| Crystal | Space group | Case | Functional | Remark | Result | observed |
|---|---|---|---|---|---|---|
| reaction Ir(C2H4)2(Cp)* → Ir(cyclo[CCHCHCHCH])(C2H4)2* + H* on Ir(211) | - | - | harmonic transition-state theory on rev-vdW-DF2 | this method missed its lab check on barriers; it probably has a faster way to split; no saddle was found on the path | log10 of the forward rate constant in s⁻¹ at 200 °C 8.7; log10 of the forward rate constant in s⁻¹ at 300 °C 9.7; log10 of the forward rate constant in s⁻¹ at 400 °C 10.3; base-10 logarithm of the per-site reverse rate constant in s⁻¹ at 300 °C and unit coverages -10.5; log10 of the reactive sticking coefficient at 300 °C 0.0 | - |
| gaseous ReO(OH) | - | name: hydroxooxorhenium | ωB97M-V//ωB97X-D3(BJ) | the singlet is spin-contaminated, so the true gap is probably about twice this | electronic energy of the singlet state with respect to the triplet state 0.37 eV | - |
| CH3CHCH–ScSi(010) adsorption system (scandium/silicon surface termination, Miller indices in the c < a < b setting) | - | - | optB88-vdW//rev-vdW-DF2 | the same calculation in rev-vdW-DF2 missed its lab check; the program warned about an electronic state | formation energy relative to CH4(g) and H2(g) 2.28 eV | - |
| amorphous HfO2 | - | reaction Hf-O + CH3OH → Hf-OCH3 + H-O of one molecule with one Hf-O bond, at one 2.12 Å bond picked as typical, with the attacked Hf bonded to 6 O, and the leaving O to 4 Hf at angles of 89°, 102° and 137° to the bond | PBE0-D3(BJ) on r2SCAN+rVV10 geometries | a learned potential made the glass | computed gamma-point energy gap of the simulation cell before exposure to the molecule 6.33 eV | - |
| OH-terminated amorphous Al2O3 (7.2 OH nm⁻²) | - | reaction MeSO3H → O3SMe* + H* (by O-H scission; MeSO3H = methanesulfonic acid), 1.11 nm² surface unit cell | HSE06-D3(BJ)//r2SCAN+rVV10 | not checked against measurements; one patch of a glass that a learned potential made; the slab has a lower form | reaction energy with the products still adsorbed, referenced to the separated reactants -1.68 eV | - |
| bare Ru(0001) surface | - | reaction Ta(NMe2)5 → C10H29N5Ta* + H* (by C-H scission; Ta(NMe2)5 = pentakis(dimethylamido)tantalum) at a full inhibitor layer of (dimethylamino)trimethylsilane (bound by SiMe3(NMe2) → SiC5H14N* + ½ H2; 1.9 per nm²), surface cell area 1.57 nm², p = 10 Pa | transition-state theory on r2SCAN+rVV10 | not checked against measurements; an unconfirmed saddle; the inhibitors move aside, over an unknown barrier; with estimated vibrations | Arrhenius E_a of the reaction from the adsorbed state at 250 °C 0.37 eV; log10(ν / s⁻¹) of the reaction out of the adsorbed state at 250 °C 9.6; log10 of the surface reaction rate constant relative to the adsorbed state, k in s⁻¹, T = 250 °C 6.0; log10 of the reactive sticking coefficient at 250 °C -8.8 | - |
| adsorbed PF3 on Rh(111) | - | - | detailed balance with unit sticking on RPBE//rev-vdW-DF2 | the same calculation in rev-vdW-DF2 missed its lab check on binding energies | base-10 logarithm of the desorption rate constant in s⁻¹ at 200 °C 4.7; base-10 logarithm of the desorption rate constant in s⁻¹ at 300 °C 6.8; base-10 logarithm of the desorption rate constant in s⁻¹ at 400 °C 8.1 | - |
| Ni3Si | Pm-3m | - | r²SCAN | - | cell parameter a 3.466 Å | a = 3.504 Å |
| 0.5 ML O(3-fold hollow)/Mo(110)-(2×1) | - | C atom (in C8H8O2Ru; bonded to H, 2 C and Ru; one of 2 alike) of reacted tricarbonyl(1,3-cyclohexadiene)ruthenium (split into C8H8O2Ru (on Mo and O) and CO (on Mo)), surface coverage 0.89 nm⁻² | RPBE ΔSCF on r2SCAN+rVV10 geometries | its lab check passed, but had no case like this; other products may be lower | C 1s XPS peak position on a Fermi-referenced binding-energy scale calibrated with one measured line 283.72 eV | - |
| SiClF3/Mo3Si(110) (Si-terminated) | - | - | optB88-vdW//rev-vdW-DF2 | the same calculation in rev-vdW-DF2 missed its lab check | adsorption energy (negative values indicate binding) -0.37 eV; formation energy with HF(g), SiH4(g), HCl(g) and H2(g) as reference species -5.19 eV | - |
| HF-treated Si(111) (starting termination of one H per top Si, uptake of 3.5 HF per nm²) | - | recoil ejection of SiF3 from the surface, recoil: 4.498 eV to whole SiF3, direction: outward normal, surface attachment: 1 Si-Si bond, depth of group's Si below highest atom: 0.93 Å, cell: 1.15 nm², temperature: 0 K, one trajectory | r2SCAN molecular dynamics | - | restoring force on the SiF3 group at t = 16.3 fs 2.12 eV/Å; restoring force on the SiF3 group at t = 35.8 fs 2.23 eV/Å; restoring force on the SiF3 group at t = 58.3 fs 2.16 eV/Å; restoring force on the SiF3 group at t = 91.3 fs 1.62 eV/Å; restoring force on the SiF3 group at t = 151.3 fs 0.35 eV/Å | - |
| gas-phase dissociative electron attachment e⁻ + cyclopentanone → C5H7O⁻ (SMILES O=C1[CH]CCC1) + H | - | - | ωB97M-V//ωB97X-D3(BJ) | not checked against measurements | 0 K thermochemical threshold energy 2.34 eV | - |